DFT results

Task: estimate the r2SCAN+D3(BJ)-ATM+SOC result for monoclinic AsH<sub>2</sub>SbSr<sub>2</sub> (Pm).
Answer: cell volume per atom 24.1 Å³/atom

Q: What does HSE give for trigonal Ir<sub>2</sub>Mg<sub>3</sub> (P-3m1)?
A: The cell volume per atom is 17.9 Å³/atom.

Q: What does r²SCAN give for hexagonal B<sub>2</sub>Ta (-2% uniaxial strain along [11-20])?
A: The cell volume per atom is 9.0 Å³/atom.
When unstrained B2Ta (P6/mmm) is measured, the volume is 8.93 Å³/atom (diffraction).

Q: What does optB88-vdW give for tetragonal AuGaSe<sub>2</sub> (I-42d)?
A: The cell volume per atom is 25.8 Å³/atom.

Task: estimate the MACE-MPA-0 (machine-learned potential) result for orthorhombic S<sub>2</sub>Se<sub>3</sub>Zn<sub>5</sub> (Imm2) (+2.4% uniaxial strain along [010]).
Answer: cell volume per atom 22.5 Å³/atom

Task: estimate the r²SCAN result for InAl4P4N (R3m).
Answer: cell volume per atom 19.4 Å³/atom

Q: What does r²SCAN give for orthorhombic CdHg<sub>2</sub>SSe<sub>2</sub> (Cmc2<sub>1</sub>)?
A: The cell volume per atom is 28.1 Å³/atom.

Q: What does r2SCAN+D4 give for rhombohedral HIOTh (R-3m)?
A: The cell volume per atom is 20.0 Å³/atom.

Task: estimate the SevenNet-l3i5 (machine-learned potential) result for cubic Li<sub>2</sub>NaSb (Fm-3m).
Answer: cell volume per atom 20.0 Å³/atom

Task: estimate the HSE result for cubic AgCuPtSb (F-43m).
Answer: cell volume per atom 17.0 Å³/atom

Task: estimate the GGA-PBEsol result for FrAu3Se2 (C2/m).
Answer: cell volume per atom 30.3 Å³/atom

Q: What does HSE give for trigonal AgCsF<sub>6</sub>Hf (P312)?
A: The cell volume per atom is 22.8 Å³/atom.

Q: What does BEEF-vdW give for hexagonal RuSi<sub>2</sub>W (P-6m2)?
A: The cell volume per atom is 14.6 Å³/atom.

Q: What does r²SCAN give for orthorhombic CN<sub>2</sub>Ta<sub>3</sub> (Ima2)?
A: The cell volume per atom is 11.6 Å³/atom.

Q: What does PET-OMat-S (machine-learned potential) give for Na2SrPbI6 (R3)?
A: The cell volume per atom is 43.3 Å³/atom.

Task: estimate the SCAN result for tetragonal BaNa<sub>2</sub>Se<sub>4</sub>Si (I-42m).
Answer: cell volume per atom 27.9 Å³/atom